At the HSE level, rhombohedral MoO6Te (R-3) shows a calculated smallest direct band-gap energy E_g,dir of 3.47 eV.

According to r2SCAN+rVV10, beta-silver metavanadate (Cm) has a formation energy from the elements of -1.88 eV/atom.

At the r²SCAN level, monoclinic NiPuSi3 (P2/m) shows a maximum magnetic moment on an individual atom of 4.70 μB, a magnetic polarization J of 0.00 T, a modulus of the electron spin polarization P(E_F) of 0.0 % and an energy of the lowest non-ferromagnetic order relative to the ferromagnetic state of -52.6 meV per magnetic atom.

According to our DFT code (r2SCAN), SnS–35% SnSe solid solution with 10^18.62 cm⁻³ Na doping, grown at 200 °C (anion share 1) has a log₁₀ of the hole density in cm⁻³ of 18.98, an acceptor ionisation energy of 0.00128 eV and a supersaturation Δμ of -0.194 eV.

At the r²SCAN level, monoclinic Li3O6SbZn2 (C2/m) shows a ρ of 5.32 g/cm^3, a ΔE vs. competing phases of 13 meV per atom and a cohesive energy per atom of 4.15 eV/atom.

At the r²SCAN level, orthorhombic aluminum antimonate (Cmmm) shows an average volume per atom of 10.2 A^3/atom.

According to GGA-PBE, tetragonal strontium peroxide (I4/mmm) (compare: structure) has a volume per atom (PBE) of 14.43 A^3/atom and a PBE formation energy of -1.873 eV/atom. Experimentally, it has a volume of 13.76 Å³/atom (diffraction) and a formation enthalpy of -641.42 kJ/mol (298 K).

According to VASP (PBEsol with hybrid band edges), SnS grown at 300 °C (anion share 0.98) with Na at a doping level of 10^19.95 cm⁻³ has a log₁₀ of the hole density in cm⁻³ of 19.95, an acceptor ionisation energy of 0.00140 eV, a decimal logarithm of the compensation charge density in cm⁻³ of 14.2 and a supersaturation Δμ of 0.0706 eV.

According to r²SCAN, the tetragonal hafnium dihydride (112) surface has a surface formation energy of 1.69 J m-2.

According to r²SCAN, Pd3Ag (Pm-3m) has a calculated bandgap of 0.00 eV.

According to a hybrid's calculation of manganese's light (HSE06 ΔSCF on r2SCAN+U's structure, scaled to measurement), tetragonal magnesium chloride (I-42d) has an emission energy E_em of Mn²⁺ of 2.32 eV.

According to r²SCAN, the tetragonal B2Ni2Sr (001) surface (I4/mmm) (no spin) has a surface formation energy of 1.20 J m-2.

At the r2SCAN+rVV10, against HSE06's band edges level, the hydrogen interstitial in monoclinic BrCuTe2 (P21/c) shows a donor transition level below the conduction band minimum of 0.54 eV, an acceptor level of interstitial hydrogen above the valence-band maximum of 0.75 eV and a deepest defect transition level, from the nearer of the VBM and CBM of 0.54 eV.

At the r2SCAN+rVV10 level, tetragonal Cu2Si2Th (I4/mmm) shows a ρ of 8.42 g/cm^3, a ΔE vs. competing phases of -83 meV per atom, a cohesive energy per atom of 5.46 eV/atom and a DOS at E_F of 0.26 per eV per atom.

At the r2SCAN+rVV10 level, monoclinic InLu3Te5 (P21/m) shows a ρ of 7.25 g/cm^3.

According to r²SCAN, CuSbF6 (R-3) has an average volume per atom of 14.9 A^3/atom.

According to r2SCAN+rVV10, averaged at 300 K, monoclinic F6InSc (P2/c) has an average hole effective mass of 10.57 m_e.

At the r²SCAN level, melilite-type strontium magnesium disilicate shows a calculated bandgap of 5.26 eV. As measured, Sr2MgSi2O7 (P-421m) has an optical gap of 7.0 eV (roughly, between 10 K and room temperature, from the excitation spectra of Eu²⁺).

According to GGA-PBE, the tetragonal LaRu2Si2 (001) surface (I4/mmm) (another cut) has a surface formation energy of 1.35 J m-2.

According to r²SCAN, rhombohedral Ba2BiInO6 (R-3) has a formation energy from the elements of -2.14 eV/atom.

At the r2SCAN+rVV10 level, LaSbSe (I4/mmm) shows a magnetization M of 0.00 μ_B/atom.

According to HSE (33% exact exchange), GaN–22% AlN solid solution with 10^15.5 cm⁻³ Mg doping, grown at 880 °C (anion share 1) has an acceptor ionisation energy of 0.559 eV.

At the r2SCAN+rVV10 level, monoclinic BiO4Y (P2/c) shows a ρ of 7.71 g/cm^3, a ΔE vs. competing phases of -17 meV per atom and a cohesive energy per atom of 5.33 eV/atom.

According to HSE, wurtzite BAs (P63mc) has a calculated bandgap of 1.78 eV. As measured, BAs (zincblende, F-43m) has a band gap of 1.82 eV.